Compound	Space group	System	experiment	Theory	Remark	Result
trigonal AlBaO8P2	P-3m1	neutral oxygen vacancy (VO) (4-fold site), 36-atom supercell	-	DFT-HSE06	-	density of states within about 0.4 eV of the Fermi energy 0.322 states/eV per atom
orthorhombic intermetallic La2Pt4PdGa3	C222	-	-	DFT-HSE06	-	density of states within about 0.4 eV of the Fermi energy 0.371 states/eV per atom
Sb2Se2Te	R-3m	-	-	PBEsol0	-	calculated maximum gap around the Fermi energy 1.329 eV; calculated E_LUMO − E_HOMO 1.329 eV
monoclinic iron fluoride (FeF2)	C2/m	-	FeF2 (P42/mnm): ordered moment 4 μB (for Fe, 23 K)	DFT-HSE06	not the ground state	largest atomic spin magnetic moment 3.614 μB
tetragonal Al2Co2Cu2HfTi	P-4m2	neutral hafnium vacancy (VHf), 32-atom host supercell, chemical potentials taken from the elemental phases	-	PET-OMat-S (machine-learned potential)	-	ΔE_f 1.65 eV
tetragonal intermetallic TiNbAu	P4/nmm	-	-	rMS-RPBEl	-	density of states within about 0.2 eV of the Fermi energy 0.905 states/eV per atom
orthorhombic intermetallic La2HfZrPt2	Ibam	(001) face, t_film = 7.0 Å	-	DFT-PBEsol	-	surface energy per unit area 1.45 J/m^2
trigonal molybdenum carbide (Mo2C)	P-31m	(10-10) face, t_film = 9.0 Å	-	DFT-PBEsol	-	density of states within about 0.2 eV of the Fermi energy 0.860 states/eV per atom
tetragonal gallium arsenide (GaAs)	P4_2/mnm	-	GaAs (zincblende, F-43m): band gap 1.42 eV (300 K, spectroscopic ellipsometry)	DFT-r2SCAN	-	calculated band gap E_g 0.99 eV
monoclinic palladium gallium sulfide (Pd2GaS3)	Cm	-	-	DFT-r2SCAN	-	optical reflectance for 589 nm light 44.74 %; 589 nm refractive index 2.812; k at 589 nm 2.413; 193 nm refractive index 2.187; k at 193 nm 1.616
orthorhombic intermetallic VAu4	Fmmm	-	VAu4 (I4/m): ordered moment 1 μB (for V, pulsed-field magnetization)	DFT-r2SCAN	-	density of states within about 0.4 eV of the Fermi energy 0.463 states/eV per atom; largest atomic spin magnetic moment 2.076 μB
orthorhombic C4OTi5	Immm	(001) face, t_film = 15.2 Å	-	BEEF-vdW	-	density of states within about 0.2 eV of the Fermi energy 0.283 states/eV per atom